DFT results

crystal	space group	case	observed	theory	remark	result
barium digermanide	P-3m1, no. 164	-	BaGe2 (I41/amd): volume 27.76 Å³/atom (diffraction)	DFT-PBEsol	-	cell volume per atom 27.2 A^3/atom
Ni2MnFe	Pmma	2 + 2 superlattice	-	PET-OMat-S (machine-learned potential)	not the ground state; doubtful: it relaxed to a cell whose proportions differ from the given one's by over 8%	ΔEf -0.03 eV per atom
Pt4RhCo	Cmme, no. 67	2:2 superlattice	-	DFT-PBEsol	-	magnetic moment 0.59 μB/atom
AuPd2Ni2	Pmmm, no. 47	1:1 superlattice	-	MS-B86bl	-	electronic density of states near the Fermi level (within about 0.4 eV) 0.910 states/eV per atom; spin polarization P close to the Fermi level -58.33 %; largest local spin magnetic moment μ_spin 0.947 Bohr magnetons
HfRhPdAg	Pmmm	-	-	DFT (r2SCAN)	doubtful: two programs disagree under PBEsol	refractive index n (λ = 193 nm) 1.225
Al2PdNiMg4	P-6m2, no. 187	3:3 superlattice	-	r²SCAN-L	doubtful: it includes the strain energy of another functional's geometry	ΔEf -0.36 eV per atom
sodium metasilicate	Cmc21, no. 36	-	volume 12.58 Å³/atom (diffraction)	DFT (r2SCAN)	-	cell volume per atom 12.7 A^3/atom
Sc4Au2TlCd	P4/mmm	2 + 2 superlattice	-	SevenNet-l3i5 (machine-learned potential)	-	ΔEf -0.55 eV per atom
GaAlPd2	P4/mmm, no. 123	3:3 superlattice	-	DFT-PBEsol	-	bulk modulus K 164 GPa
AmLaI6	P-6, no. 174	1:1 superlattice	-	DFT (r2SCAN)	doubtful	electronic density of states near the Fermi level (within about 0.4 eV) 0.856 states/eV per atom; spin polarization P close to the Fermi level 71.35 %
TaNi3Ga2	P4/mmm	-	-	PET-OMat-S (machine-learned potential)	-	cell volume per atom 13.0 A^3/atom
Al2Cu3NiHf2	P3m1, no. 156	-	-	DFT (r2SCAN)	-	cell volume per atom 14.7 A^3/atom
MgCoPtIn	P4/mmm	1 + 1 superlattice	-	DFT (r2SCAN)	-	ΔEf -0.26 eV per atom
HgCuZn6Mn2Zr2	R3m, no. 160	1:1 superlattice	-	PBEsol+DMFT	-	maximum dynamically screened moment of a d shell in the paramagnetic state 2.374 Bohr magnetons; largest instantaneous d-electron local moment 2.926 Bohr magnetons
CuKC2	P42/mmc, no. 131	-	volume 22.92 Å³/atom (diffraction)	hybrid DFT (HSE06)	-	cell volume per atom 23.6 A^3/atom
HgCdTe2	P3m1, no. 156	2:2 superlattice	-	hybrid DFT (HSE06)	-	cell volume per atom 35.4 A^3/atom